Simulation summary

crystal; symmetry; case; method; remark; electron band mass [m0]; experiment
cubic BaF2; Fm-3m; -; PBEsol; -; 0.48; -
tetragonal BeS2Zn; P-4m2, tetragonal; under uniaxial strain of -3.6% in the [100] direction, other dimensions fixed; LDA; -; 0.38; -
antifluorite K2Te; -; +2% isotropic strain within the (001) plane; PBE; -; 0.29; -
zinc-blende SZn; -; -; PBEsol; -; 0.17; electron mass 0.2 m_e (infrared cyclotron resonance in pulsed fields)
ScInN2; R-3m; -; TPSS; -; 0.69; -
Hg3PbF8; Pm-3m; -; LDA; -; 6.69; -
trigonal Bi2CaMg2; P-3m1, trigonal; -; LDA; doubtful; 0.27; -
3C-SiC; F-43m; -; r2SCAN; -; 0.29; electron mass 0.32 m_e (3C, conductivity)
cubic Li3Sb; Fm-3m, cubic; -1.6% [110] uniaxial strain; PBEsol; doubtful: the result may have an error that comes from the set-up or the analysis; 0.37; -
rhombohedral AlInN2; R3m, rhombohedral; -1.5% isotropic strain within the (0001) plane; PBE; -; 0.14; -
chalcopyrite-type LiN2P; -; -; AM05; -; 0.45; -
Li8Se3S; Pm-3m; -; PBEsol; -; 0.37; -
zinc-blende GaP; -; -1% isotropic strain within the (001) plane; r2SCAN; -; 0.31; GaP (F-43m): electron mass 0.25 m_e (n-type, cyclotron mass, B along [100], pulsed-field cyclotron resonance)
wurtzite ZnO; P63mc; +3.6% biaxial strain in the (0001) plane; PBE; -; 0.14; unstrained ZnO (P63mc): electron mass 0.26 m_e
trigonal AlCaHSi; P3m1, trigonal; -1% isotropic strain within the (0001) plane; GLLB-SC; -; 0.36; -
rhombohedral C2GeSi; R3m, rhombohedral; +2.4% isotropic strain within the (0001) plane; PBEsol; -; 0.33; -
tetragonal Br4K2Pd; P4/mmm, tetragonal; +2% [001] uniaxial strain; r2SCAN; -; 0.80; -
LaYO3; P3m1; at 6 GPa; r2SCAN; -; 0.98; -
zinc-blende AlP; -; +0.8% [001] uniaxial strain; LDA; -; 0.32; -
half-Heusler TiNiGe; F-43m; -; PBE; -; 0.93; -
CaF2; Fm-3m; -3% biaxial strain in the (001) plane; PBEsol; -; 0.56; -
CaZn2As2; P-3m1; at 2 GPa; WC; -; 0.23; -
trigonal AlIn2N3; P3m1, trigonal; -; rSCAN; -; 0.10; -
BaMg2BiAs; C2/m; -; LDA; -; 0.34; -
half-Heusler NiSbSc; F-43m, cubic; -0.5% isotropic strain within the (111) plane; PBEsol; doubtful: the gap is so narrow that the bands may be inverted; 0.80; -
CaCN2; R-3m; at 8 GPa; PBEsol; -; 0.73; -
CdSnS2; R3m; -; PBEsol; -; 0.51; -
rutile O2Sn; P42/mnm, tetragonal; +1.5% isotropic strain within the (001) plane; PBE; -; 0.18; unstrained O2Sn (P42/mnm): electron mass 0.3 m_e (density-of-states)
trigonal B2NP; P3m1, trigonal; +1.5% (0001) biaxial strain, out-of-plane dimension fixed; PBE; doubtful; 0.43; -
half-Heusler NiSiTi; -; -; WC; -; 0.85; -
tetragonal HgO2Rb2; I4/mmm, tetragonal; at the lattice parameters of Cs2HgO2; PBEsol; -; 0.66; -
cubic Na3Sb; -; -; MS2; doubtful; 0.10; -